YbAu2In4 (P21/m): theory against experiment

### Volume
| source | value | notes |
|---|---|---|
| r2SCAN+rVV10 | 22.43 Å³/atom | calculated |
| r2SCAN | 22.87 Å³/atom | calculated |
| lab | 22.67 Å³/atom | 293 K, diffraction |